| compound | symmetry | system | theory | computed electronic band gap [eV] | lab value |
|---|---|---|---|---|---|
| β-PbO | Pbcm | +1% biaxial strain in the (100) plane | HSE12 | 3.25 | unstrained PbO (orthorhombic, Pbcm): band gap = 2.67 eV (300 K, indirect) |
| monoclinic In4GaN5 | C2/m, No. 12 | in the Sc4GaN5 lattice | DFT-LDA | 0.66 | Ga0.2In0.8N (alloy, P63mc): band gap = 0.98 eV (film, 10 K, photoluminescence) |
| CaRh3SnGe | P-6m2 | - | optB88-vdW | 0.00 | - |
| η-Ti3N2 | R-3m | at 20 GPa | HSE06 hybrid DFT | 0.00 | - |
| tetragonal SrAg2Te2 | I4/mmm, No. 139 | - | r2SCAN meta-GGA | 0.96 | - |
| NbFeSb | F-43m | - | PBEsol+U | 0.55 | band gap = 0.41 eV (room-temperature FTIR reflectance) |
| orthorhombic YTi2Ir2 | Fmmm, No. 69 | - | rMS-RPBEl | 0.00 | - |
| rhombohedral CsBaF3 | R3c, No. 161 | - | MVS | 6.99 | - |
| tetragonal B4NPAs2 | P-4m2, No. 115 | - | WC | 0.38 | - |
| rhombohedral GaAlAsSb | R3m, No. 160 | -3% (0001) biaxial strain | HSE06 hybrid DFT | 0.34 | - |
| triclinic W2SSe3 | P-1, No. 2 | - | HSEsol | 0.00 | - |
| tetragonal Al4GeAs2Se | I-42m, No. 121 | - | evGW0@r2SCAN | 2.00 | - |